According to PBE+U, CaCrGeO5 (No. 15) has a largest local magnetic moment (spin contribution) of 2.210 μB.
When unstrained FeTaO4 (P42/mnm) is measured, the ordered moment is 2.96 μB (for Fe, 77 K). At the GGA-PBE level, FeTaO4 (iron(III) tantalate) (No. 14) (+2.4% axial strain along [100] at fixed cross-section) shows a largest local magnetic moment (spin contribution) of 3.858 μB, a strain energy of 4.783 meV/atom and a σ (uniaxial, tension positive) of 5.905 GPa.
According to GGA-PBE, MnFe2Cu2In (Cmc21) has a largest local magnetic moment (spin contribution) of 3.540 μB.
According to GGA-PBE, O8Ti3V (No. 65) (initial structure: Cmmm, form 1) has a largest local magnetic moment (spin contribution) of 0.679 μB.
According to HSE, Na4CuPdF8 (P-1) (+1.2% biaxial strain in the (001) plane) has a largest local magnetic moment (spin contribution) of 0.812 μB.
At the GGA-PBEsol level, Mn2STe (Pm) shows a largest local magnetic moment (spin contribution) of 3.517 μB.
At the GGA-PBE level, KCrO2 (potassium chromite) (No. 12) (biaxially strained by +2% in the (100) plane) shows a largest local magnetic moment (spin contribution) of 2.969 μB.
At the r²SCAN level, CaF8V2 (No. 139) shows a largest local magnetic moment (spin contribution) of 1.900 μB.
According to r²SCAN, CoZnO3 (R-3) has a largest local magnetic moment (spin contribution) of 0.649 μB.
At the HSE level, O6RuSr2Zr (No. 87) shows a largest local magnetic moment (spin contribution) of 1.508 μB.
According to r²SCAN, CsMn3MoO9 (No. 188) has a largest local magnetic moment (spin contribution) of 3.180 μB.
Experiment gives unstrained CsNiCl3 (P63/mmc) an ordered moment of 0.9 μB (for Ni, neutron diffraction). At the r²SCAN level, CsNiCl3 (cesium nickel chloride) (No. 194) (+2.4% axial strain along [0001] at fixed cross-section) shows a largest local magnetic moment (spin contribution) of 1.583 μB, a strain energy of 2.392 meV/atom and a σ (uniaxial, tension positive) of 1.411 GPa.
According to HSE03, a 2D sheet of Br4Cr4OS3 (under an in-plane biaxial strain of +2%) has a largest local magnetic moment (spin contribution) of 3.113 μB.
In experiments on CrLiS2 (P-3m1), the ordered moment is 2.26 μB (for Cr, by neutron scattering). At the r²SCAN level, CrLiS2 (No. 164) (remark: not the ground state) shows a largest local magnetic moment (spin contribution) of 2.928 μB.
According to DFT-LDA, Hf2TaTiO8 (Pmm2) has a largest local magnetic moment (spin contribution) of 0.438 μB.
At the r²SCAN level, AuBa2O6V (No. 139) shows a largest local magnetic moment (spin contribution) of 0.020 μB.
At the DFT-LDA level, CoO4SiZn (No. 74) (biaxially strained by -1% in the (100) plane) shows a largest local magnetic moment (spin contribution) of 2.560 μB.
At the PBE+U level, Rb2YV5O15 (Cmmm) shows a largest local magnetic moment (spin contribution) of 0.000 μB.
At the r²SCAN level, BeMn2GeO4 (C2221) shows a largest local magnetic moment (spin contribution) of 4.370 μB.
According to optB88-vdW, CdMn2O6Sn (No. 164) has a largest local magnetic moment (spin contribution) of 3.398 μB.
According to PBE+U, Gd4N2Se3 (No. 58) has a largest local magnetic moment (spin contribution) of 6.870 μB.
At the GGA-PBE level, Co7Ni6W13 (No. 166) shows a largest local magnetic moment (spin contribution) of 0.950 μB.
At the GGA-PBE level, ordered MnSe0.5Te0.5 (No. 10) (-1.5% axial strain in the [001] direction) shows a largest local magnetic moment (spin contribution) of 4.050 μB, a strain energy of 1.945 meV/atom and a σ (uniaxial, tension positive) of -1.680 GPa.
At the PBE+U level, Cr2MnO9Sr3 (No. 194) shows a largest local magnetic moment (spin contribution) of 2.950 μB.
At the PBE+U level, CoInO2 (No. 92) shows a largest local magnetic moment (spin contribution) of 2.640 μB.
According to r²SCAN, CaNiO4V (No. 59) has a largest local magnetic moment (spin contribution) of 1.600 μB.
According to r²SCAN+rVV10, a 2D sheet of Fe2PSbSe6 (under an in-plane biaxial strain of +6%) has a largest local magnetic moment (spin contribution) of 1.261 μB.
According to r²SCAN, F6NiY (No. 132) has a largest local magnetic moment (spin contribution) of 2.230 μB.
According to AM05, lacunar spinel AlMo4S8 (No. 216) (at 4.5 GPa) (remark: doubtful: the smearing may have much effect on the result) has a largest local magnetic moment (spin contribution) of 0.006 μB.
According to SCAN, AlBi2FeO6 (No. 146) has a largest local magnetic moment (spin contribution) of 4.101 μB.
According to PBE+U, Ba5BiMn2O10 (No. 139) has a largest local magnetic moment (spin contribution) of 3.690 μB.
According to PBE+U, AlGeMnO4 (No. 62) has a largest local magnetic moment (spin contribution) of 4.560 μB.